Computed values

Crystal & Symmetry & Case & Functional & Remark & Result & experiment \\
\hline
YScIn₆ & P4/mmm & - & PET-MAD-S 1.6 (machine-learned potential) & - & volume 24 Å³/atom & - \\
ScInTe₂ & P3̄m1 & - & RPA@r²SCAN & - & energy of formation -1.0 eV/atom & - \\
BeNa₂GeO₄ & I4̄ & - & DFT-PBEsol & - & lowest optical phonon at the zone centre (negative if imaginary) 132.9 cm⁻¹ & - \\
MgY₃Rh₃Zn₂ & Amm2 & - & PET-MAD-S 1.6 (machine-learned potential) & - & energy of formation -0.7 eV/atom & - \\
K₂LiAg₃V₂O₈ & P4̄ & +2% biaxial strain in the (001) plane, other dimensions held & GW (G0W0@r²SCAN) & - & calculated smallest direct gap 3.372 eV & - \\
ScNbCoSi₂ & C2/m & - & AM05 & doubtful: it includes the strain energy of another functional's geometry & energy of formation -0.8 eV/atom & - \\
Au₂Pb & Fm3̄m & - & DFT-r2SCAN & - & calculated band gap 0.0 eV & Au2Pb (Fd-3m): band gap = 0 eV (a metal, no gap) \\
SrPtPb & P2₁3 & +1.5% biaxial strain in the (001) plane & DFT-PBEsol & - & density of states within about 0.4 eV of the Fermi level 0.525 states/eV per atom; energy relative to the unstrained cell 2.633 meV/atom; mean in-plane stress, positive in tension 0.977 GPa & - \\
Cu₄Al₂InBS₈ & C2 & +0.5% biaxial strain in the (001) plane & SCAN & - & mean electron mass 0.24 m_e & - \\
Ba4YSbO8 & Cmmm & - & SCAN & doubtful: it includes the strain energy of another functional's geometry & energy of formation -3.0 eV/atom & - \\
cubic double perovskite strontium aluminum niobate & - & +2.25% biaxial strain in the (111) plane, other dimensions held & BEEF-vdW & doubtful: the result may have an error that comes from the set-up or the analysis & mean electron mass 1.02 m_e & - \\
CoCuBi₃ & P6₃mc & - & MACE-MPA-0 (machine-learned potential) & - & bulk modulus 62 GPa & - \\
Nb₅AlC₂ & P6̄m2 & on the lattice of Zr5AlC2 & DFT-HSE06 & - & density of states within about 0.2 eV of the Fermi level 0.557 states/eV per atom & - \\
SrNi₂Ga₅ & Immm & - & DFT-r2SCAN & - & density of states within about 0.2 eV of the Fermi level 0.282 states/eV per atom; shear modulus (Hill average) 51.77 GPa; Young's modulus (Hill average) 127.7 GPa; Poisson's ratio (Hill average) 0.234; longitudinal speed of sound in a polycrystal 4.713 km/s; transverse speed of sound in a polycrystal 2.779 km/s & - \\
C₂Cl₃N & Cmc2₁ & at 3 GPa & SevenNet-0+D3(BJ) (machine-learned potential) & - & volume 17 Å³/atom & - \\
vanadium aluminum carbide MAX phase & - & - & DFT-PBEsol & - & density 5.000 g/cm³; mean distance to the nearest neighbour 2.179 Å; lattice constant a 2.880 Å; lattice constant c 13.03 Å; mean distance from the V site to its 3 nearest neighbours 2.000 Å & density = 4.8 g/cm³ (211 MAX phase), a = 2.91, c = 13.14 Å (powder, XRD) \\